First-principles data

1. Sr3MgO4 (P4/mmm): GGA-PBEsol GH 61.14 GPa, polycrystalline Young's modulus (Hill) 151.2 GPa, elastic tensor component C11 175.8 GPa, elastic tensor component C12 61.96 GPa, elastic tensor component C13 50.33 GPa
2. cubic Rb3Bi: GGA-PBEsol GH 5.44 GPa, polycrystalline Young's modulus (Hill) 14.05 GPa, elastic tensor component C11 13.46 GPa, elastic tensor component C12 10.05 GPa, elastic tensor component C44 11.22 GPa, Poisson's ratio (Voigt–Reuss–Hill average) 0.291
3. anatase hafnium oxide: MACE-MPA-0 (machine-learned potential) GH 45.57 GPa, polycrystalline Young's modulus (Hill) 125.2 GPa, relative energy E_rel (reference: Pca21 structure) -19.95 meV/atom, Poisson's ratio (Voigt–Reuss–Hill average) 0.373, longitudinal sound velocity vl (polycrystalline) 5.252 km s⁻¹, aggregate shear-wave velocity VS 2.361 km s⁻¹ [experiment: HfO2 (P21/c): shear modulus = 109.2 GPa (powder, sonic resonance at room temperature); HfO2 (monoclinic, P21/c): Young's modulus = 240 GPa (298 K); HfO2 (phase not stated): Poisson's ratio = 0.2]
4. wurtzite magnesium oxide, cell parameters taken from ZnO: MACE-MPA-0 (machine-learned potential) GH 52.58 GPa, polycrystalline Young's modulus (Hill) 135.7 GPa, elastic tensor component C11 191.9 GPa, elastic tensor component C12 84.91 GPa, elastic tensor component C13 66.08 GPa, elastic tensor component C33 160.3 GPa [experiment: unstrained MgO (Fm-3m): shear modulus = 128 GPa (recommended reference value G0, fully dense); unstrained MgO (phase not stated): Young's modulus = 310 GPa (single crystal, 298 K, whisker, along whisker axis)]
5. ordered Hg0.5Zn0.5S (P3m1): PET-OMat-S (machine-learned potential) GH 23.48 GPa, polycrystalline Young's modulus (Hill) 62.04 GPa, elastic tensor component C11 84.34 GPa, elastic tensor component C12 42.34 GPa, elastic tensor component C13 39.31 GPa, elastic tensor component C33 112.9 GPa
6. Sr2CuCrO4 (P4/mmm): PET-OMat-S (machine-learned potential) (remark: not the ground state) GH 65.56 GPa, polycrystalline Young's modulus (Hill) 162.7 GPa, elastic tensor component C11 243.8 GPa, elastic tensor component C12 104.7 GPa, elastic tensor component C13 35.34 GPa, elastic tensor component C33 153.7 GPa
7. NaCl-type tin monosulfide, cell parameters taken from SnSe: GGA-PBE GH 25.25 GPa, polycrystalline Young's modulus (Hill) 60.77 GPa, elastic tensor component C11 78.82 GPa, elastic tensor component C12 11.82 GPa, elastic tensor component C44 20.87 GPa, Poisson's ratio (Voigt–Reuss–Hill average) 0.203 [experiment: unstrained SnS (Pnma): shear modulus = 14.5 GPa (ultrasonic pulse echo), Young's modulus = 39.6 GPa (ultrasonic pulse echo), Poisson's ratio = 0.37 (ultrasonic pulse echo)]
8. TiPtSi (F-43m): r²SCAN GH 77.53 GPa, polycrystalline Young's modulus (Hill) 203.3 GPa, elastic tensor component C11 250.3 GPa, elastic tensor component C12 144.1 GPa, elastic tensor component C44 99.92 GPa
9. B2 NiMn (Pm-3m), on the lattice of NiGa: MACE-MPA-0 (machine-learned potential) GH 69.70 GPa, polycrystalline Young's modulus (Hill) 183.8 GPa, elastic tensor component C11 204.6 GPa, elastic tensor component C12 150.8 GPa, elastic tensor component C44 129.0 GPa, Poisson's ratio (Voigt–Reuss–Hill average) 0.319
10. SnGe2TiO8 (Cmm2): rigid-ion Morse (force field) GH 142.9 GPa, polycrystalline Young's modulus (Hill) 359.9 GPa
11. ordered PdGe0.25Si0.75 (P21/m): SevenNet-0 (machine-learned potential) GH 26.31 GPa, polycrystalline Young's modulus (Hill) 73.92 GPa, Poisson's ratio (Voigt–Reuss–Hill average) 0.405, longitudinal sound velocity vl (polycrystalline) 4.559 km s⁻¹, aggregate shear-wave velocity VS 1.824 km s⁻¹, Debye characteristic temperature from elastic data 247.8 K
12. rock-salt vanadium nitride: GFN1-xTB (tight binding) GH 46.58 GPa, polycrystalline Young's modulus (Hill) 127.3 GPa, elastic tensor component C11 209.4 GPa, elastic tensor component C12 132.9 GPa, elastic tensor component C44 53.17 GPa, Poisson's ratio (Voigt–Reuss–Hill average) 0.366 [experiment: shear modulus = 159 GPa (isotropic average), Young's modulus = 380 GPa (cubic, 298 K); VN (Fm-3m): C11 = 533 GPa (film, line-focus acoustic microscopy), C44 = 133 GPa (film, line-focus acoustic microscopy), Poisson's ratio = 0.256 (film, VRH average of measured elastic constants); VN (cubic, Fm-3m): C12 = 121 GPa (epitaxial single-crystal film on MgO(001), 1.2 um thick, SAW velocity directional variation)]